DFT results

When monoclinic gallium(II) telluride (geometry: r2SCAN-rVV10) is calculated with G0W0@HSE06, the calculated Eg^dir is 2.07 eV. Measurements on it find a band gap of 1.66 eV (monoclinic layered, photoluminescence).
We ran RPBE on CeB6 (Pm-3m) and found that its longitudinal sound velocity is 8.11 km/s, its shear wave velocity is 4.90 km/s and its Debye temperature θD is 716 K. Measurements on it find a Debye temperature of 520 K (diffraction, x-ray).
We ran G0W0@HSE06 on BaMn2As2 (I4/mmm) (on the r2SCAN structure) and found that its calculated band gap is 1.1 eV. As measured, it has a band gap of 0.86 eV (single crystal, infrared transmission).
When Nd4InSbS9 (P43212) is calculated with PBE0 (remark: 4f levels left out), the calculated Eg^dir is 3.83 eV.
We ran OFR2 on orthorhombic zinc germanium nitride (Pna2_1) and found that its lattice parameter a is 5.445 angstrom, its lattice constant b is 6.414 angstrom and its unit-cell parameter c is 5.191 angstrom. When it is measured, a = 5.467, b = 6.446, c = 5.191 Å (powder XRD, on the paper's own axes).
When carlinite (thallous sulfide) (geometry: r2SCAN-rVV10) is calculated with DD-RSH-CAM with spin-orbit coupling, the calculated Eg^dir is 1.31 eV. Experiment gives it a band gap of 1.12 eV (anti-CdI2-type superstructure, optical absorption).
When GdAs (Fm-3m) is calculated with vdW-DF-cx, the net spin moment is 3.5 μB/atom.
We ran RPBE on hexagonal Laves phase GdRu2 and found that its heat of formation is -0.2 eV/atom. In experiments on it, the formation enthalpy is -65.1 kJ/mol (powder, direct synthesis calorimetry).
We ran AM05 on B20 PtAl and found that its lattice parameter a is 4.862 angstrom. When it is measured, a = 4.863 Å (FeSi type, powder XRD with LaB6 standard).
When sylvanite (AgAuTe4) is calculated with MS2, the bulk modulus B is 32 GPa. In experiments on AgAuTe4 (P2/c), the bulk modulus is 41.1 GPa (low-pressure monoclinic P2/c, single crystal, 300 K, high-pressure XRD).
We ran LC-ωPBE on chalcopyrite copper gallium selenide (r2SCAN-optimized structure) and found that its calculated Eg^dir is 5.81 eV. As measured, it has a band gap of 1.7 eV (chalcopyrite, direct).
We ran HSEsol on Nowotny chimney-ladder Mn15Si26 and found that its average volume per atom is 12 Å3/atom. When it is measured, the volume is 12.18 Å³/atom (diffraction).